Calculations on CrNbN2 (P4/mmm, no. 123) (+1.6% uniaxial strain along [001]) with DFT-PBE yield a density of states within about 0.2 eV of the Fermi energy of 0.459 states/eV per atom, a mean magnitude of the group velocity on the Fermi surface of 5.953 10⁵ m/s, a spin polarization around the Fermi energy of 0.77 % and a highest spin moment of any atom of 2.326 μ_B.

With DFT-r2SCAN, we obtain for zinc-blende SiGe (F-43m) (+2% uniaxial strain along [111]) (remark: doubtful: the k-points may have missed a band edge, or a crossing of bands) an electron effective mass of 0.27 m_0.

With DFT-PBE, we obtain for ordered ScIn0.5Ga0.5O3 (P-3m1, no. 164) (+1.5% uniaxial strain along [0001]) a computed bandgap energy of 2.00 eV.

With PET-OMAD-S (machine-learned potential), we obtain for anatase TiO2 (I41/amd, no. 141) (+1% biaxial strain in the (110) plane) a volume per atom of 11.4 Å³/atom. As measured, unstrained TiO2 (I41/amd) has a volume of 11.17 Å³/atom (diffraction).